At the r2SCAN+rVV10 level, TlZnBr3 in #221 shows a volume per atom of 27 Å³ per atom.

According to r2SCAN+rVV10, KBi2CdO6 in P-1 has a magnetic moment of 0.0 μB per atom.

According to PBE, BaNdCr2O6 in #123 has a G of 103 GPa and an E of 258 GPa.

At the r2SCAN level, CaCr2Te4 in Imma shows an E_form of -0.8 eV/atom.

At the HSE06 level, La6Mn4P4O7 in #115 shows a largest atomic magnetic moment of 4.08 μ_B and a magnetic polarization J of 0.00 T.

According to PBE, KBe(BH4)H2 in P21 has a volume per atom of 12 Å³ per atom.

According to an optimally tuned hybrid (PBE-based), Ca4Mg4Co3H19 in R3 has a calculated optimally tuned hybrid-functional separation between the lowest direct gap and the fundamental gap of 0.00 eV, an optimally tuned short-range exact-exchange fraction of 12.6 % and a spatial spread of the Wannier orbital on which the hybrid functional is tuned of 4.22 Å².

At the the Bethe-Salpeter equation (on r2SCAN's bands) level, Ba2MgCl6 in #14 (gap: HSE06) shows an E_b^BSE (lowest singlet exciton) of 1.107 eV, an energy of the first bright exciton relative to the lowest singlet exciton of 8 meV, a total oscillator strength density of the lowest-lying bright exciton of 0.23 per nm³, a lowest bright exciton oscillator strength for optimally polarised light of 0.7 per nm³ and an E(S_1) − E(T_1) of 81.6 meV.

At the r2SCAN+rVV10 level, LiTl2InF6 in #225 shows an E_form of -2.6 eV/atom.

According to r2SCAN, Cs2MgSn in #63 (NM calculation) has a volume per atom of 48 Å³ per atom.

At the HSE06 level, SrBi2F8 in #12 shows a calculated electronic band gap of 5.8 eV.

When MgTa2O6 (P42/mnm) is measured, the volume is 11.38 Å³/atom (diffraction). According to r2SCAN, trirutile MgTa2O6 has a volume per atom of 11 Å³ per atom.